DFT results

Calculations on Ti$_{6}$MnCo (space group I4/mmm) (pressurized to 3 GPa) with DFT-r2SCAN yield a V/N of 14.7 Å^3/atom. Calculations on Al$_{4}$BiAs$_{2}$ (space group P1) with PET-OMat-S (machine-learned potential) yield a V/N of 23.5 Å^3/atom. Calculations on Nb$_{2}$WRe$_{5}$ (space group Imm2) with MACE-MPA-0 (machine-learned potential) yield a V/N of 15.8 Å^3/atom. With DFT (LDA), we obtain for C$_{2}$CuN$_{2}$Se$_{2}$ (space group C2/m) a V/N of 16.5 Å^3/atom. Calculations on Nb$_{2}$Sn$_{3}$S$_{10}$ (space group C2/m) with rVV10 yield a V/N of 23.1 Å^3/atom. Calculations on Sn$_{5}$Pb$_{4}$Si$_{3}$ (space group P3m1) (+3% equibiaxial strain in (11$\bar{2}$0)) with DFT-r2SCAN yield a V/N of 34.5 Å^3/atom. With MEAM (force field), we obtain for Cr$_{2}$Co$_{3}$ (space group I4/mmm) a V/N of 11.2 Å^3/atom. Calculations on Hf$_{8}$Ru$_{3}$Zn (space group P4/mmm) with DFT-r2SCAN yield a V/N of 18.7 Å^3/atom. Calculations on Cd$_{2}$TaN$_{3}$ (space group C2/m) with DFT-r2SCAN yield a V/N of 12.6 Å^3/atom. With DFT-HSE06, we obtain for SrAs2Se3S (space group P1) (P1 order with 41% unlike pairs) a V/N of 29.4 Å^3/atom. Calculations on PtCuO$_{2}$ (space group P2/m) with DFT-r2SCAN yield a V/N of 12.0 Å^3/atom. With DFT-r2SCAN, we obtain for PdPtNi2Ge2 (space group P4mm) a V/N of 13.5 Å^3/atom. Calculations on Cr3Si-type triniobium aluminide with HISS yield a V/N of 17.2 Å^3/atom. Calculations on Ag$_{5}$Pt$_{2}$ (space group I4/mmm) with r2SCAN+SOC yield a V/N of 16.5 Å^3/atom. With DFT-r2SCAN, we obtain for CrNi$_{2}$Al$_{3}$ (space group P4/mmm) (+1% equibiaxial strain in (001)) (remark: not the ground state) a V/N of 12.5 Å^3/atom. With DFT-PBEsol, we obtain for SbGaNAs (space group Pmm2) a V/N of 19.6 Å^3/atom. Calculations on CdHfO$_{3}$ (cadmium hafnate) (space group R$\bar{3}$) with DFT (LDA) yield a V/N of 12.6 Å^3/atom. Calculations on YScO$_{4}$ (space group Cm) with DFT-HSE06 yield a V/N of 11.7 Å^3/atom. Calculations on BaNbF6 (space group Fm-3m) with SOGGA yield a V/N of 23.3 Å^3/atom. Calculations on LaCo (space group P6$_{3}$/mmc) with DFT-PBEsol yield a V/N of 21.5 Å^3/atom. Calculations on TaFe$_{2}$ (space group Fd$\bar{3}$m) with DFT-PBEsol yield a V/N of 12.6 Å^3/atom. Calculations on TaNb$_{3}$Co$_{2}$Si$_{4}$ (space group Cm) with DFT-PBEsol yield a V/N of 13.8 Å^3/atom. With DFT-PBEsol, we obtain for La5Cd2Sn (space group I4/mcm) a V/N of 30.3 Å^3/atom. With DFT (LDA), we obtain for Pb$_{2}$MgSi$_{2}$O$_{7}$ (space group P$\bar{4}$2$_{1}$m) a V/N of 13.7 Å^3/atom. Calculations on AlGeTe$_{3}$ (space group P$\bar{3}$1m) with r2SCAN+rVV10 yield a V/N of 29.9 Å^3/atom. With DFT-PBEsol, we obtain for TiNi$_{5}$ (space group C2/m) a V/N of 11.0 Å^3/atom. With r2SCAN+D3(BJ), we obtain for TiSn$_{2}$S$_{2}$Te$_{2}$Se$_{2}$ (space group C2/m) (-3% equibiaxial strain in (100)) a V/N of 25.8 Å^3/atom. When NbS (P-6m2) is measured, the volume is 15.55 Å³/atom (diffraction). Calculations on NbS (niobium(II) sulfide) (space group Fm$\bar{3}$m) with DFT-r2SCAN yield a V/N of 16.0 Å^3/atom. With MACE-MPA-0 (machine-learned potential), we obtain for Y$_{2}$CoIr$_{2}$Au (space group C2/m) a V/N of 18.1 Å^3/atom. With r2SCAN+SOC, we obtain for MgZnInAl$_{2}$ (space group I4mm) a V/N of 20.0 Å^3/atom. Calculations on Na$_{5}$HF$_{4}$ (space group C2/m) (-0.5% equibiaxial strain in (010)) with DFT-r2SCAN yield a V/N of 12.1 Å^3/atom. With DFT-HSE06, we obtain for Mg$_{4}$Sn$_{3}$ (space group Immm) a V/N of 23.4 Å^3/atom.